DFT results

beta-iron disilicide, +3% (100) biaxial strain / DFT-HSE06 / V/N: 12.6 Å3/atom; vs lab value: unstrained FeSi2 (Cmce): volume = 12.54 Å³/atom (diffraction)
NiPd2HfGe2 (P-4m2) / DFT-r2SCAN / ρ: 10.24 g/cm^3 / mean nearest-neighbor separation: 2.604 Å / cell parameter a: 3.811 Å / c lattice constant: 6.647 Å / Hf-site bond length averaged over the 12 nearest neighbours: 2.761 Å
In2GaPBi2 (I-4m2) / MACE-MPA-0 (machine-learned potential) (remark: without LO-TO splitting) / highest-frequency Γ mode without LO–TO splitting: 258 cm⁻¹
Cu4NiRh5 (P3m1) / DFT-PBEsol / ρ: 10.94 g/cm^3 / mean nearest-neighbor separation: 2.563 Å / cell parameter a: 2.622 Å / c lattice constant: 21.10 Å / Rh-site bond length averaged over the 12 nearest neighbours: 2.627 Å